| compound | space group | system | method | remark | highest optical phonon frequency at Γ [cm-1] | experimental value |
|---|---|---|---|---|---|---|
| zinc zirconium hydride ZnZrH<sub>6</sub> | R-3m | - | PET-OMAD-S (machine-learned potential) | without LO-TO splitting | 1238 | - |
| Cu<sub>4</sub>In<sub>3</sub>Sn intermetallic | Pmm2 | - | MACE-MPA-0 (machine-learned potential) | without LO-TO splitting | 175 | - |
| MnFe intermetallic | P4/mmm | uniaxially strained by +2.4% along [001] | MACE-MPA-0 (machine-learned potential) | without LO-TO splitting | 129 | - |
| indium scandium oxide InScO<sub>3</sub> | R3c | - | DFT-PBEsol | without LO-TO splitting | 624 | - |
| B2 CaCd | Pm-3m | - | MACE-MPA-0 (machine-learned potential) | without LO-TO splitting | 131 | - |
| ordered InP<sub>0.5</sub>Sb<sub>0.5</sub> | P-4m2 | - | DFT-PBEsol | without LO-TO splitting | 213 | - |
| PbCdSeTe | P3m1 | - | PET-OMAD-S (machine-learned potential) | without LO-TO splitting | 169 | - |
| Al2SeS | P3m1 | +1.6% biaxial strain in the (0001) plane | PET-MAD-S 1.6+D3(BJ) (machine-learned potential) | without LO-TO splitting | 452 | - |
| wurtzite aluminium nitride | P6<sub>3</sub>mc | uniaxially strained by -2% along [0001] | DFT-PBE | without LO-TO splitting | 721 | AlN (F-43m): highest zone-centre phonon 646 cm⁻¹ (film, infrared spectroscopic ellipsometry) |
| cubic CsHgCl3 | Pm-3m | +1.5% uniaxial strain along [110], other dimensions held | PBEsol+D3 | without LO-TO splitting | 238 | - |
| cubic perovskite lead titanium oxide | - | - | DFT-PBE | without LO-TO splitting | 462 | PbTiO3 (tetragonal, P4mm): highest zone-centre phonon 794 cm⁻¹ (single crystal, A1(LO3) mode, Raman) |
| cesium gold selenide CsAu<sub>4</sub>Se<sub>3</sub> | P4/mmm | - | PET-OMAD-S (machine-learned potential) | without LO-TO splitting | 159 | - |
| MgTiAgTl intermetallic | F-43m | in the unit cell of MgHfAgTl | PET-OMat-S (machine-learned potential) | without LO-TO splitting | 182 | - |
| Mg10TlCd | C2 | - | PET-MAD-S 1.6 (machine-learned potential) | without LO-TO splitting | 262 | - |
| ordered W<sub>0.5</sub>Mo<sub>0.5</sub>S<sub>2</sub> | - | ultrathin sheet, -2% equibiaxial in-plane strain | GFN1-xTB (tight binding) | without LO-TO splitting | 445 | - |
| cadmium(II) sulfide | P6<sub>3</sub>mc | in the unit cell of CdSe | DFT-PBE | without LO-TO splitting | 233 | CdS (F-43m): highest zone-centre phonon 246 cm⁻¹ (film, 4.1 nm, 100 K, in situ resonant Raman) |